Computed values

When O5Te2 [P2_1] is calculated with r2SCAN+rVV10, the volume is 14 Å3/atom. In the lab, O5Te2 (P21) shows a volume of 13.85 Å³/atom (diffraction).
We ran r2SCAN+rVV10 on InNZr3 [Pm-3m] and found that its volume is 18 Å3/atom.
When Y7Ta3O18 [P-1] is calculated with DFT (r2SCAN), the volume is 13 Å3/atom.
When BaIn2Te4 [Cccm] is calculated with HSE06+D3, the volume is 35 Å3/atom.
We ran hybrid DFT (HSE06) on InO4W [Cmmm] and found that its volume is 12 Å3/atom.
When B2Ga2H2O18P4Rb2 [P-1] is calculated with DFT (r2SCAN), the volume is 12 Å3/atom. In experiments on B2Ga2H2O18P4Rb2 (P21/c), the volume is 12.10 Å³/atom (295 K, diffraction).
When Ca26F54Zn [Fm-3m] is calculated with DFT (r2SCAN), the volume is 13 Å3/atom.
When CoGe3Sr [I4mm] is calculated with r2SCAN+rVV10, the volume is 19 Å3/atom.
When As10Si7Sr [P1] is calculated with DFT (r2SCAN), the volume is 23 Å3/atom.
When ZnCN2 [R-3m] is calculated with DFT (r2SCAN), the volume is 11 Å3/atom. Experiment gives ZnCN2 (I-42d) a volume of 13.16 Å³/atom (293 K, diffraction).
We ran HSE06+D3 on Ga2GeS [I-42d] and found that its volume is 21 Å3/atom.
When BF8Sb [P2_1/c] is calculated with r2SCAN+rVV10, the volume is 13 Å3/atom.
We ran HSEsol on Cu3S2Se2Ta [Cmm2] and found that its volume is 22 Å3/atom.
We ran r2SCAN+rVV10 on Ta3Te2 [I4/mmm] and found that its volume is 22 Å3/atom.
When SrCa2P2 [Pnma] is calculated with r2SCAN+rVV10, the volume is 26 Å3/atom.
We ran DFT (r2SCAN) on Al16Hf15Ti16Y [P-3m1] and found that its volume is 18 Å3/atom.
When Li2CN2 [I4/mmm] is calculated with r2SCAN+rVV10, the volume is 12 Å3/atom. When Li2CN2 (I4/mmm) is measured, the volume is 11.78 Å³/atom (diffraction).
When CCo12Si18 [P31m] (no spin) is calculated with DFT (r2SCAN), the volume is 12 Å3/atom.
When Ce5Hf2O12 [C2/m] is calculated with DFT (r2SCAN), the volume is 15 Å3/atom.
When Cr3Ge2V3 [R32] (no spin) is calculated with DFT (r2SCAN), the volume is 12 Å3/atom.
We ran DFT (r2SCAN) on Ba5GeO96Ta36 [C2] and found that its volume is 13 Å3/atom.
When BeCdP4Si2 [C2] (no spin) is calculated with hybrid DFT (HSE06), the volume is 19 Å3/atom.
When Pt2Sn [Pnma] is calculated with DFT (r2SCAN), the volume is 17 Å3/atom.
When orthorhombic O12Sc2W3 (no spin) is calculated with DFT (r2SCAN), the volume is 18 Å3/atom. In the lab, O12Sc2W3 (Pbcn) shows a volume of 18.17 Å³/atom (250 K, diffraction).
We ran DFT (r2SCAN) on Cl2O7Sm2Ta2 [C2/m] and found that its volume is 14 Å3/atom.
When FeSi2Zr [Cmce] is calculated with DFT (r2SCAN), the volume is 14 Å3/atom.
We ran DFT-PBEsol on Re2N [P63/mmc] and found that its volume is 11 Å3/atom.
When otavite (CCdO3) [R-3c] is calculated with DFT (r2SCAN), the volume is 12 Å3/atom. When it is measured, the volume is 11.39 Å³/atom (diffraction).
We ran PBE0 on pyrochlore Ge2O7Y2 [Fd-3m] and found that its volume is 11 Å3/atom. In experiments on Ge2O7Y2 (P43212), the volume is 13.01 Å³/atom (295 K, diffraction).
We ran DFT (r2SCAN) on BaIn2 [Imma] and found that its volume is 33 Å3/atom.
When Ca4O19Os6 [I23] is calculated with DFT (r2SCAN), the volume is 13 Å3/atom.
When Ni2C6P2O9 [P-43m] is calculated with r2SCAN+rVV10, the volume is 18 Å3/atom. In experiments on it, the volume is 18.00 Å³/atom (diffraction).